Calculated properties

Compound, Space group, System, Method, Remark, Result, measured
BaCaO2, P63mc, -, r²SCAN, -, mean atomic volume 20.1 Å³/atom, -
sodium hexachlorotitanate (Na2TiCl6), P-31m, -, r²SCAN+rVV10, -, magnetic moment per atom 0.00 μB per atom, -
"Ge with 30% Si, doped with 10^20.35 cm⁻³ Ga, grown at 900 °C", -, -, "HSE (25% exact exchange in Si, 33% in Ge)", -, acceptor level EA 0.0223 eV, -
SrCa2Sb2, P-3m1, -, HSE, -, calculated Eg (direct) 2.38 eV, -
gillespite-type CaCrSi4O10, -, -, r²SCAN+U, the magnetic order is undecided, magnetic moment per atom 0.00 μB per atom, -
hcp titanium, -, (10-11)-oriented surface, r²SCAN, -, workfunction 3.98 eV, Ti (P63/mmc): work function 4.1 eV (photoelectric)
Li3TcO5, C2/m, -, HSE, -, calculated Eg (direct) 2.83 eV, -
SnTaSe2, P-6m2, (0001)-oriented surface, r²SCAN, -, surface formation energy 0.31 J/m2, -
double perovskite barium magnesium tungstate, -, (210)-oriented surface, r²SCAN, -, surface formation energy 1.25 J/m2, -
Ni2ZrGa, P6_3/mmc, -, r²SCAN, -, E_form -0.61 eV/atom, -
"CuInS2 containing 10^18.6 Cd atoms/cm³, grown at 950 °C, anion richness 1 (0 = anion-poor, 1 = anion-rich) and copper share 1", -, -, VASP (PBEsol), -, log₁₀ of the free-hole density nh in cm⁻³ 20.70; log10 of the number of compensating elementary charges per cm³ 18.46; dopant supersaturation -0.485 eV, -
Pd6P, I4/mmm, -, r²SCAN, -, density 10.63 g cm⁻³; decomposition energy (negative if stable) 10 meV/atom; cohesive energy (E_coh) 4.32 eV/atom; total density of states (TDOS) at EF 0.43 per eV per atom, -
"Si: the Si(001) surface with 1 C, 2 Si and 2 H added, structure f5caf5", -, -, our DFT code (PBEsol), -, energy referenced to the starting point -2.37 eV, -
hexagonal calcium hydride, -, -, r²SCAN, -, mean atomic volume 11.1 Å³/atom, "CaH2 (Pnma): volume 12.25 Å³/atom (150 K, diffraction)"
Rh3TlC, Pm-3m, -, r²SCAN, -, magnetic moment per atom 0.00 μB per atom, -
CsAlSiO4, P6_3, -, r²SCAN, -, self-trapping energy EST of a hole 0.56 eV; depth of the hole polaron level 1.71 eV, -
Ba2YAlPo5, Cmc2_1, -, r²SCAN, -, mean atomic volume 38.9 Å³/atom, -
"GeMe3(NMe2), 200 °C", -, -, B3LYP-D3(BJ), -, transition state energy ETS on the oxide surface 0.00 eV; reaction energy on the oxide surface -0.65 eV, -
LiZn(CO3)(OH), Pmn21, -, r²SCAN, -, density 2.97 g cm⁻³; decomposition energy (negative if stable) -4 meV/atom; cohesive energy (E_coh) 4.70 eV/atom, -
−0.2%-strained Os/Co2/Re1/Ag1 multilayer, -, -, GGA-PBEsol, -, E_strain (magnet + cap) 1.52 J/m2, -
CaRh2As2, I4/mmm, -, GGA-PBE, -, E_form -0.75 eV/atom, -
Pb3Mg4TiO12, P1, (100) surface, r²SCAN+rVV10, -, semi-local DFT ionization potential (IP) 7.62 eV; E_vac − E_CBM (semilocal DFT) 5.74 eV, -
LaScSe3, Pnma, -, r²SCAN, -, density 5.39 g cm⁻³; decomposition energy (negative if stable) -10 meV/atom; cohesive energy (E_coh) 5.29 eV/atom, -
"CuGaSe2 containing 10^20.1 Zn atoms/cm³, grown at 950 °C, anion richness 1 (0 = anion-poor, 1 = anion-rich) and copper share 0.9", -, -, VASP (PBEsol), -, acceptor level EA 0.0408 eV; dopant supersaturation -0.473 eV, -